CsNbCl3 (P63/mmc) was studied in DFT (PBE), where its energy of formation equals -1.30 eV per atom.

KTaO3 (Fd-3m) was studied in DFT (r2SCAN), where its energy of formation equals -2.88 eV per atom. Experiment gives KTaO3 (perovskite, Pm-3m) a formation enthalpy of -1408 kJ/mol (powder, calorimetry).

FeF5 (I4/m) was studied in r²SCAN+U, where its volume equals 13.0 Å³ per atom.

Within HSE06+D3, CdBr2 (R-3m) is found to have an energy of formation of -0.71 eV per atom. As measured, CdBr2 (C19, R-3m) has a formation enthalpy of -314.3 kJ/mol, or -1.086 eV/atom (298 K).

Mn5P3N8 (P1) was studied in DFT (r2SCAN), where its volume equals 10.8 Å³ per atom.

Within DFT (PBEsol), TiMn4ZnGa2 (I41/amd) is found to have a largest atomic moment of 2.00 μB, a magnetisation of 0.86 T, a size of the spin polarisation at Fermi level of 69 % and a lead of parallel spins over the best other order of 68 meV per magnetic atom.

Sr2NbMoO6 (P4/mmm) was studied in DFT (r2SCAN), where its energy of formation equals -2.90 eV per atom.

Tl2CuNbS4 (Fddd) was studied in r²SCAN+rVV10, where its volume equals 25.3 Å³ per atom.

Na5Cu3Au2O10 (P-1) was studied in r²SCAN+rVV10, where its shear modulus equals 35 GPa and its Young's modulus equals 91 GPa.

LiSr2Ir3 (R-3m) was studied in DFT (r2SCAN), where its net moment equals 0.22 μB per atom.

Within the learned potential PET-OMATPES, at its own relaxed structure and not DFT's, Th3Fe2Sb4 (I-42d) is found to have a volume in a learned potential, at its own relaxed structure of 25.24 Å³ per atom, a formation energy in a learned potential, at its own relaxed structures of -0.673 eV per atom and an energy above rivals in a learned potential, at its own relaxed structures of 195 meV per atom.

Within DFT (r2SCAN), Ti2MoB4 (Imm2) is found to have a volume of 9.5 Å³ per atom.

Ba2SbI (R-3m) was studied in optB86b-vdW, where its volume equals 44.6 Å³ per atom.

Within DFT (r2SCAN), TlSiTe2 (Pbam) is found to have a volume of 34.8 Å³ per atom.

Within DFT (PBE), Cr2CoNiAs4 (Pmna) is found to have a largest atomic moment of 2.05 μB, a magnetisation of 0.00 T, a size of the spin polarisation at Fermi level of 0.0 % and a lead of parallel spins over the best other order of -71 meV per magnetic atom.

FeGaO(PO4) (C2/m) was studied in DFT (r2SCAN), where its density equals 4.09 g/cm³ and its cohesive energy equals 5.19 eV/atom.